r2SCAN run on InNaO (P4/mmm, No. 123) finished: near-Fermi-level density of states (DOS, window half-width ≈ 0.2 eV) = 0.194 states/eV per atom
r2SCAN run on W6Mo (R-3, No. 148), (0001) in-plane biaxial strain of +3% (remark: doubtful) finished: near-Fermi-level density of states (DOS, window half-width ≈ 0.2 eV) = 0.393 states/eV per atom
RPBE run on Ti2CTe2 (I4/mmm, No. 139), under 6 GPa finished: near-Fermi-level density of states (DOS, window half-width ≈ 0.2 eV) = 0.662 states/eV per atom
PBE run on ZrPtNi2Si4 (Pm, No. 6), under 8 GPa finished: near-Fermi-level density of states (DOS, window half-width ≈ 0.2 eV) = 0.364 states/eV per atom
PW91 run on Ag3Cu3Sn2 (Pmm2, No. 25) finished: near-Fermi-level density of states (DOS, window half-width ≈ 0.2 eV) = 0.263 states/eV per atom
PBE run on LiAgGa2Si2 (P-3m1) finished: near-Fermi-level density of states (DOS, window half-width ≈ 0.2 eV) = 0.208 states/eV per atom
TPSS run on HfCo2Si2 (I4/mmm, No. 139) finished: near-Fermi-level density of states (DOS, window half-width ≈ 0.2 eV) = 0.466 states/eV per atom
r2SCAN run on Mg3Hg (Pm-3m), on the lattice of Mg3In finished: near-Fermi-level density of states (DOS, window half-width ≈ 0.2 eV) = 0.375 states/eV per atom
PBEsol run on stannite-type copper manganese tin sulfide, (001) in-plane biaxial strain of +2.25% finished: near-Fermi-level density of states (DOS, window half-width ≈ 0.2 eV) = 0.158 states/eV per atom, degree of spin polarisation around EF = 19.70 %, maximum atom-resolved spin moment = 3.918 μ_B, strain energy = 4.576 meV atom⁻¹, mean in-plane normal stress in the tension-positive convention = 1.698 GPa; vs experimental value: unstrained Cu2MnSnS4 (I-42m): ordered moment 4.28 μB (single crystal, for Mn, 2 K, single-crystal neutron diffraction)
PBEsol run on RbLaCuO3 (Imm2), at 8 GPa finished: near-Fermi-level density of states (DOS, window half-width ≈ 0.2 eV) = 0.146 states/eV per atom
r2SCAN run on NbW2C3 (P-62m, No. 189), under 10 GPa finished: near-Fermi-level density of states (DOS, window half-width ≈ 0.2 eV) = 0.389 states/eV per atom
WC run on TaMoRu2Co2 (Imm2, No. 44) finished: near-Fermi-level density of states (DOS, window half-width ≈ 0.2 eV) = 1.494 states/eV per atom, degree of spin polarisation around EF = -1.55 %, maximum atom-resolved spin moment = 0.315 μ_B